Calculated properties

Zr2Hf3S9Te in Cm, 2D sheet, 2 monolayers by TM (remark: doubtful) → electron affinity 5.06 eV
In4Ag in I4/m by PET-OMAD-S (machine-learned potential) → elastic constant C44 1.76 GPa, Poisson's ratio (Hill average) 0.451
Ce2SeF4 in R-3m by PBEsol → lattice constant a 4.092 Å, lattice constant c 22.73 Å, density 6.577 g/cm³, mean distance to the nearest neighbour 2.480 Å, shortest distance between two atoms 2.371 Å; vs experimental value: a = 4.144, c = 23.09 Å (X-ray diffraction)
Ag5ZnIn in P4/mmm, Sn substituting for In, 1 in 4 by WC → density of states within about 0.4 eV of the Fermi level 0.339 states/eV per atom
alpha-Ta2C in P-3m1, Pb substituting for Ta, 1 in 18 by r2SCAN → substitution energy 5.08 eV
PtTi6Ge2 (10-10) surface in P-62m, slab thickness = 6.2 Å by PET-OMat-S (machine-learned potential) → surface energy 1.95 J/m2
MoTiZr3C5 in Cm by HSE06 → density of states within about 0.4 eV of the Fermi level 0.173 states/eV per atom
RhScGe (010) surface in Pnma, slab thickness = 4.1 Å by HSE06 → density of states within about 0.2 eV of the Fermi level 0.566 states/eV per atom
MgFr2H4 in I4/mmm, neutral vacant Mg site, 63-atom supercell by PBE0 (remark: doubtful: a hybrid seldom loses a moment, so this one has probably kept a false state from its start) → theoretical widest gap near the Fermi level 3.499 eV, net spin moment of the cell 0.000 μB, largest spin moment on one atom 0.143 μB
RuAl2 in Fddd, Be substituting for Al, 1 in 32 by r2SCAN → substitution energy 1.04 eV
Hf2Zr2NbS10 in P3m1, P substituting for S (site 4 of 10), 1 in 30 by rVV10 → density of states within about 0.4 eV of the Fermi level 0.292 states/eV per atom
BiAu (110) surface in Fm-3m, slab thickness = 18.6 Å by LDA (remark: doubtful: it includes the strain energy of another functional's geometry) → surface energy 0.73 J/m2